Computed values

* monoclinic ordered Sn$_{0.2}$Ge$_{0.8}$S$_{0.2}$Te$_{0.8}$ [#8]: PBE lattice constant a 7.288 Å, lattice constant b 4.208 Å, lattice constant c 18.26 Å
* monoclinic ordered Sn$_{0.3}$Ge$_{0.3}$Si$_{0.4}$ [#8]: PBEsol lattice constant a 7.149 Å, lattice constant b 4.128 Å, lattice constant c 17.07 Å
* Ta [Im-3m]: PBE lattice constant a 3.318 Å, density 16.45 g/cm³, mean distance to the nearest neighbour 2.873 Å, mean distance from Ta to its 8 nearest neighbours 2.873 Å [measured: a = 3.306 Å (cubic, powder), density = 16.7 g/cm³ (bcc, 293 K)]
* KNaTaNbO6 [F-43m]: PBEsol lattice constant a 7.935 Å
* tetragonal Lu$_{2}$CdS$_{4}$ [#141], Bi$_{Cd}$, substitution level 1/4: PBE lattice constant a 7.926 Å, lattice constant c 11.15 Å, mean distance from the doped site to its 4 nearest neighbours 2.705 Å, change in volume per atom 2.099 %
* rhombohedral ordered Sn$_{0.5}$Ge$_{2.5}$N$_{4}$ [#166], C$_{N}$ (next to 4 Ge), substitution level 1/16: PBEsol lattice constant a 5.907 Å, lattice constant c 14.73 Å, mean distance from the doped site to its 4 nearest neighbours 2.044 Å, change in volume per atom 0.871 %
* fluorite-type Al$_{2}$Cu, Ge$_{Al}$, 12.5% Ge-doped: r2SCAN lattice constant a 5.733 Å, mean distance from the doped site to its 4 nearest neighbours 2.488 Å, change in volume per atom 0.009 %
* Ge3Si [P-4m2], Ga substituting for Si, 1 in 16: PBEsol lattice constant a 3.964 Å, lattice constant c 5.612 Å, mean distance from the doped site to its 4 nearest neighbours 2.426 Å, change in volume per atom 0.242 %
* tetragonal Ca$_{2}$MnFeSi$_{2}$ [#115], Co$_{Fe}$, substitution level 1/4: PBEsol lattice constant a 3.901 Å, lattice constant c 7.369 Å, mean distance from the doped site to its 4 nearest neighbours 2.302 Å, change in volume per atom -0.242 %
* orthorhombic SiCO$_{4}$ [#20], B$_{C}$, substitution level 1/4: PBEsol lattice constant a 6.370 Å, lattice constant b 6.372 Å, lattice constant c 6.231 Å, mean distance from the doped site to its 4 nearest neighbours 1.454 Å, change in volume per atom 3.351 %
* Zn2SnGeO6 [R3], In substituting for Ge, 1 in 4: PBE lattice constant a 5.255 Å, lattice constant c 13.99 Å, mean distance from the doped site to its 6 nearest neighbours 2.156 Å, change in volume per atom 2.900 %
* tetragonal ordered SrHf$_{0.5}$Ti$_{0.5}$O$_{3}$ [#123]: PBEsol lattice constant a 5.631 Å, lattice constant c 4.012 Å, density 6.495 g/cm³, mean distance to the nearest neighbour 2.133 Å, mean distance from Sr to its 12 nearest neighbours 2.823 Å
* trigonal ordered Mg$_{0.5}$Zn$_{0.5}$O [#156], Cu$_{Mg}$ (site 1 of 3), substitution level 1/9: PBEsol lattice constant a 3.261 Å, lattice constant c 15.43 Å, mean distance from the doped site to its 4 nearest neighbours 1.977 Å, change in volume per atom -0.134 %
* cristobalite-type germania [#92]: PBE lattice constant a 5.094 Å, lattice constant c 7.299 Å, density 3.670 g/cm³, mean distance to the nearest neighbour 1.766 Å, shortest distance between two atoms 1.766 Å [measured: a = 4.99, c = 7.06 Å (α-cristobalite type); GeO2 (phase not stated): density = 4.228 g/cm³ (given as specific gravity)]
* orthorhombic CoNi$_{3}$Al$_{4}$ [#69], Cd$_{Al}$ (site 1 of 3), 12.5% Cd-doped: PBE lattice constant a 5.829 Å, lattice constant b 8.280 Å, lattice constant c 16.52 Å, mean distance from the doped site to its 8 nearest neighbours 2.585 Å, change in volume per atom 3.804 %
* hexagonal Ni$_{2}$AsBi [#187]: PBEsol lattice constant a 3.813 Å, lattice constant c 5.204 Å, density 10.17 g/cm³, mean distance to the nearest neighbour 2.466 Å, shortest distance between two atoms 2.373 Å
* zinc blende aluminum phosphide [#216], N$_{P}$, substitution level 1/16: PBE lattice constant a 5.430 Å, mean distance from the doped site to its 4 nearest neighbours 2.006 Å, change in volume per atom -4.056 %
* trigonal ordered Sn$_{0.2}$Si$_{0.8}$C [#156], N$_{C}$ (site 4 of 5), 6.67% N-doped: PBEsol lattice constant a 3.169 Å, lattice constant c 13.01 Å, mean distance from the doped site to its 4 nearest neighbours 1.941 Å, change in volume per atom -0.762 %
* WTe2 [Pmn21]: PBE+D3(BJ) lattice constant a 3.483 Å, lattice constant b 6.263 Å, lattice constant c 13.64 Å, density 9.796 g/cm³, mean distance to the nearest neighbour 2.746 Å, mean spacing of the layers 6.822 Å [measured: a = 6.282, b = 3.496 Å (orthorhombic Td, (literature setting, quoted experimental lattice constant, on the paper's own axes), density = 9.43 g/cm³]
* monoclinic ordered Ge$_{1.5}$Si$_{1.5}$N$_{4}$ [#6], Bi$_{Ge}$ (site 3 of 3), substitution level 1/6: PBE lattice constant a 8.004 Å, lattice constant b 3.058 Å, lattice constant c 8.218 Å, mean distance from the doped site to its 4 nearest neighbours 2.121 Å, change in volume per atom 4.242 %
* trigonal ordered W$_{0.5}$Mo$_{0.5}$SSe [#156], P$_{Se}$ (next to 3 W), substitution level 1/8: PBE+D3(BJ) lattice constant a 3.219 Å, lattice constant c 12.23 Å, mean distance from the doped site to its 3 nearest neighbours 2.427 Å, change in volume per atom -1.428 %
* 4H-germanium, In$_{Ge}$ (site 2 of 2), 12.5% In-doped: PBE lattice constant a 4.091 Å, lattice constant c 13.94 Å, mean distance from the doped site to its 4 nearest neighbours 2.678 Å, change in volume per atom 5.413 %
* trigonal Cd$_{3}$Se$_{2}$Te [#156], Sb$_{Se}$ (site 1 of 4), 8.33% Sb-doped: PBEsol lattice constant a 4.399 Å, lattice constant c 21.80 Å, mean distance from the doped site to its 4 nearest neighbours 2.740 Å, change in volume per atom 0.924 %
* monoclinic LuScSi$_{2}$O$_{7}$ [#5]: PBE lattice constant a 6.663 Å, lattice constant b 8.715 Å, lattice constant c 4.740 Å, density 4.794 g/cm³, mean distance to the nearest neighbour 1.735 Å, β of the conventional cell 102.3 °